Computed values

SrZnSb2 (Pnma) / r²SCAN+rVV10 / formation energy -0.7 eV per atom
Nb5Ge3 (#193) / r²SCAN+rVV10 / formation energy -0.5 eV per atom
Ba2CdSe3 (#62) / r²SCAN+rVV10 / formation energy -1.9 eV per atom
Sc3In2Te6 (#12) / r²SCAN+rVV10 / formation energy -1.1 eV per atom
Tb2SeS (#160) / r2SCAN / formation energy -2.2 eV per atom
MnZr2O6 (#12) / r²SCAN+U / formation energy -3.0 eV per atom
SmTi4N6 (#12) / r2SCAN / formation energy -1.5 eV per atom
Gd2Mn2C3 (#12) / r2SCAN / formation energy -0.3 eV per atom
Ti3ZnO (#127) / PBEsol / formation energy -1.2 eV per atom
silver orthovanadate (Ag3VO4) (#15) / r²SCAN+rVV10 / formation energy -1.3 eV per atom
double perovskite La2MgIrO6 / r2SCAN / formation energy -2.8 eV per atom
calcium diazide (Ca(N3)2) (#70) / r²SCAN+rVV10 / formation energy -0.3 eV per atom [lab value: formation enthalpy 46.15 kJ/mol (thermochemical measurement)]
Na3Y3(BO3)4 (#186) / r²SCAN+rVV10 / formation energy -3.0 eV per atom
alpha-dilanthanum trisulfide / r²SCAN+rVV10 / formation energy -2.5 eV per atom [lab value: formation enthalpy -2.454 eV per atom]
Cd2Si2SbAs3 (#5) / HSE06 / formation energy -0.1 eV per atom
K2PdAs2 (Cmcm) / r2SCAN / formation energy -0.6 eV per atom
BaPt (Cmcm) / r2SCAN / formation energy -0.8 eV per atom
Y3GaC (#221) / r2SCAN / formation energy -0.6 eV per atom
KHf3Te6 (#164) / r2SCAN / formation energy -1.0 eV per atom
Sr3GaN3 (#176) / HSE06 / formation energy -0.6 eV per atom
LaAuAl (#62) / r2SCAN / formation energy -0.8 eV per atom
Ca2Ga2S5 (#61) / r2SCAN / formation energy -1.5 eV per atom
Ca7SnN6 (#72) / r2SCAN / formation energy -0.9 eV per atom
Y2Mo2Si2C (#12) / r2SCAN / formation energy -0.7 eV per atom